First-principles data

zinc silicon nitride (ZnSiN₂) (I4̄2d, #122) (+2% biaxial strain in the (110) plane) was studied in r2SCAN meta-GGA (remark: without LO-TO splitting), where its highest Γ-point phonon frequency equals 865 1/cm.

SnSi₁₁ (P3m1, #156) was studied in DFT (PBEsol) (remark: without LO-TO splitting), where its highest Γ-point phonon frequency equals 490 1/cm.

ScGaN₂ (Pmc2₁, #26) was studied in DFT (PBEsol) (remark: without LO-TO splitting), where its highest Γ-point phonon frequency equals 660 1/cm.

Within MACE-MPA-0 (machine-learned potential), LaAl₂LuO₆ (P3m1, #156) (remark: without LO-TO splitting) is found to have a highest Γ-point phonon frequency of 788 1/cm.

AlPO4 (P21) was studied in r2SCAN meta-GGA (remark: without LO-TO splitting), where its highest Γ-point phonon frequency equals 1265 1/cm.

SiSe2 (P6322) was studied in r2SCAN+D3(BJ)-ATM (remark: without LO-TO splitting), where its highest Γ-point phonon frequency equals 448 1/cm. Experimentally, SiSe2 (bulk chain structure of edge-sharing tetrahedra, Ibam) has a highest zone-centre phonon of 515 cm⁻¹ (Raman).

Within HSE06 hybrid DFT, VIr₂Rh (P4/mmm, #123) (-1% biaxial strain in the (110) plane) (remark: without LO-TO splitting) is found to have a highest Γ-point phonon frequency of 251 1/cm.

GaGe₂Sb (I4̄2d, #122) (at 1.5 GPa) was studied in r2SCAN meta-GGA (remark: without LO-TO splitting), where its highest Γ-point phonon frequency equals 285 1/cm.

Within DFT (PBEsol), Ge₃Si₄C₇ (R3m, #160) (remark: without LO-TO splitting) is found to have a highest Γ-point phonon frequency of 902 1/cm.

Within HISS, SrAgO₂ (P4/mmm, #123) (+0.8% uniaxial strain along [001]) (remark: without LO-TO splitting) is found to have a highest Γ-point phonon frequency of 577 1/cm.

Pd₂Cu₂Zn (I4/mmm, #139) (on the lattice of Pd2Au2Zn) was studied in r2SCAN meta-GGA (remark: without LO-TO splitting), where its highest Γ-point phonon frequency equals 141 1/cm.

ZrVPb (I4/mmm, #139) (on the lattice of ZrVSb) was studied in PET-MAD-S 1.6 (machine-learned potential) (remark: without LO-TO splitting), where its highest Γ-point phonon frequency equals 277 1/cm.